Simulation summary

Calculations on TaWGe₂Si₂ [C2] with r²SCAN yield a volume of 15.0 Å³/atom.
Calculations on Sc₄Ir₇Co [C2/m] (uniaxially strained by +0.8% along [001]) with GGA-PBEsol yield a density of electronic states g(E) within roughly 0.4 eV on either side of the Fermi level of 0.844 states/eV per atom, a ΔE vs. the undeformed cell of 0.938 meV atom⁻¹ and an axial stress under uniaxial loading (tensile positive) of 2.385 GPa.
Calculations on SrNb₂O₆ [P4/mmm] ((001) plane strained biaxially by +2.25%) with GGA-PBEsol yield a computed minimum direct band gap of 2.101 eV. Experiment gives unstrained SrNb2O6 (P21/c) a band gap of 4.18 eV (powder, UV-vis diffuse reflectance absorption edge).
Calculations on Eu2SeTe [P4/mmm] with MACE-MPA-0 (machine-learned potential) yield a heat of formation of -1.84 eV atom⁻¹.
Calculations on MgZn₂O₃ [R3] (at a pressure of 15 GPa) with HSE06@PBE yield a computed minimum direct band gap of 3.635 eV. Experimentally, MgZn2O3 (alloy, P63mc) has a band gap of 3.99 eV (film, optical transmission).
Calculations on W₃O₈ [Cmmm] ((001) plane strained biaxially by -1.5%) with AM05 yield a density of electronic states g(E) within roughly 0.4 eV on either side of the Fermi level of 0.297 states/eV per atom, a ΔE vs. the undeformed cell of 12.48 meV atom⁻¹ and a half-trace of the in-plane stress tensor (compression negative) of -12.40 GPa.
With PBE0, we obtain for ordered Sn₀.₅Ge₀.₅O₂ [I4₁md] ((001) plane strained biaxially by +3%) a computed E_gap of 3.40 eV.
With SevenNet-l3i5 (machine-learned potential), we obtain for InAlZnO₄ [R3m] a volume of 11.6 Å³/atom.
Calculations on ordered NbReSe₃.₅Te₀.₅ [Pm] ((001) plane strained biaxially by -3%) with PBE+D3(BJ) yield a density of electronic states g(E) within roughly 0.4 eV on either side of the Fermi level of 0.510 states/eV per atom, a ΔE vs. the undeformed cell of 24.16 meV atom⁻¹ and a half-trace of the in-plane stress tensor (compression negative) of -6.207 GPa.
Calculations on Nb₃Sn [Pm3̄m] ((111) plane strained biaxially by -0.5%) with PW91 yield a density of electronic states g(E) within roughly 0.2 eV on either side of the Fermi level of 1.033 states/eV per atom, a ΔE vs. the undeformed cell of 0.738 meV atom⁻¹ and a half-trace of the in-plane stress tensor (compression negative) of -1.485 GPa.
Calculations on BaSrRu2O6 [Amm2] with MACE-MPA-0 (machine-learned potential) (remark: without LO-TO splitting) yield a highest optical phonon frequency at Γ of 526 cm-1.
Calculations on CdZn3SeTe3 [P4/mmm] with GGA-PBEsol yield a heat of formation of -0.19 eV atom⁻¹.
With WC, we obtain for Mn2TiO4 [Fd-3m] (on the lattice of Fe2TiO4) a net spin moment of 1.41 Bohr magnetons per atom. In experiments on unstrained Mn2TiO4 (spinel, Fd-3m), the saturation moment per atom is 0.0643 μB.
With PBE+D3(BJ), we obtain for CuCl₂ [R3̄m] a volume of 19.5 Å³/atom. Experiment gives CuCl2 (C2/m) a volume of 21.92 Å³/atom (diffraction).
With r²SCAN, we obtain for InGa₂As₃ [Imm2] ((010) plane strained biaxially by +1%) a volume of 24.9 Å³/atom.
Calculations on Fe₉Au₂Zn [Pmmm] with GGA-PBE yield a net spin moment of 1.97 Bohr magnetons per atom.
With HSE06@PBE, we obtain for ZnSiO₃ [Ibam] (uniaxially strained by -0.5% along [010]) a computed E_gap of 5.41 eV.
Calculations on a freestanding sheet of Sc₄COCl₄ with GGA-PBEsol yield a work function of 4.35 eV.
Calculations on GdErV₂O₈ [I4̄m2] with GGA-PBE yield an a-axis length of 7.227 angstrom, a c of 6.330 angstrom, a crystal density of 5.568 g cm⁻³ and an average nearest-neighbor distance of 1.823 angstrom.
Calculations on a freestanding sheet of Sb₂Se₂Te (+1.5% in-plane biaxial strain) with SevenNet-0 (machine-learned potential) yield a lowest Γ-point phonon frequency excluding acoustic modes (imaginary reported as negative) of 34.33 cm-1.
Calculations on HfGeO4 [P4/nbm] with SCAN (remark: doubtful: it includes the strain energy of another functional's geometry) yield a heat of formation of -2.84 eV atom⁻¹.
With GGA-PBE, we obtain for GeHfCSn [P3m1] (remark: doubtful) a density of electronic states g(E) within roughly 0.4 eV on either side of the Fermi level of 0.371 states/eV per atom.
Calculations on B2 CsCl ((111) plane strained biaxially by -1.5%) with PET-MAD-S 1.6 (machine-learned potential) yield a ΔE vs. the undeformed cell of 2.312 meV atom⁻¹ and a half-trace of the in-plane stress tensor (compression negative) of -0.612 GPa.
With GGA-PBEsol, we obtain for ordered Al₀.₅Ga₀.₅N [P4/mmm] (uniaxially strained by +1% along [110]) a ⟨ε_⊥⟩ of -0.297 %.